Simulation summary

* Sn3SSe5 in P3m1, on the lattice of Pt3SSe5: r²SCAN+D3(BJ) average nearest-neighbor distance 2.612 Å, ⟨d⟩ from the Sn site to its 6 NNs 2.618 Å
* Zn6SeSTe4 in I222, -2.4% (010) biaxial strain: PET-OMat-S+D3(BJ) (machine-learned potential) cell volume per atom 22 Å³ per atom
* V2H in C222: PET-OMAD-S (machine-learned potential) Hill shear modulus 63.72 GPa, E_VRH 171.4 GPa, Poisson's ratio (Hill) 0.345, polycrystalline longitudinal sound velocity 6.696 km s⁻¹, polycrystalline shear wave velocity 3.256 km s⁻¹, Debye temperature ΘD from the average sound velocity 514.7 K
* chalcopyrite AlAgS2: TM cell volume per atom 21 Å³ per atom [expt.: volume = 20.80 Å³/atom (diffraction)]
* Ga4Pb in I4/m: optB88-vdW cell volume per atom 23 Å³ per atom
* MnGaGe in P4/nmm: r²SCAN+rVV10 DOS within ~0.2 eV of EF 0.500 states/eV per atom, spin polarisation of the electronic states near the Fermi level -14.56 %, largest single-site spin moment (m_max) 3.175 μ_B [expt.: ordered moment = 1.66 μB (Cu2Sb type, for Mn, M(I) site)]
* NiCoBaAs2 in I-4m2, with the lattice vectors of BaCoNiP2: PBEsol wavenumber of the lowest-lying optical phonon at the Brillouin zone centre (negative if imaginary) 118.1 cm⁻¹
* Sn6Cu3NiCo2 in R-3: r²SCAN cell volume per atom 18 Å³ per atom
* LaH2I in R-3m: vdW-DF-C09 cell volume per atom 20 Å³ per atom
* ZnPd4La in F-43m: PET-OMAD-S (machine-learned potential) wavenumber of the lowest-lying optical phonon at the Brillouin zone centre (negative if imaginary) -36.77 cm⁻¹
* YLuNb2O8 in C2: PBEsol mean electronic dielectric constant ε∞ 4.998, long-wavelength refractive index n∞ averaged over polarisation directions 2.236
* HgCs2Br in Cmcm: r²SCAN heat of formation -1.2 eV atom⁻¹
* CuAuSb2Se4 in I-4: r²SCAN heat of formation 0.0 eV atom⁻¹
* InSc6N7 in Immm: PBEsol polycrystalline shear wave velocity 5.434 km s⁻¹, Debye temperature ΘD from the average sound velocity 795.7 K
* In5Ga2As3Bi4 in R3m: PBEsol bulk modulus B0 43 GPa
* PbNa2I4 in Cmmm: r²SCAN cell volume per atom 39 Å³ per atom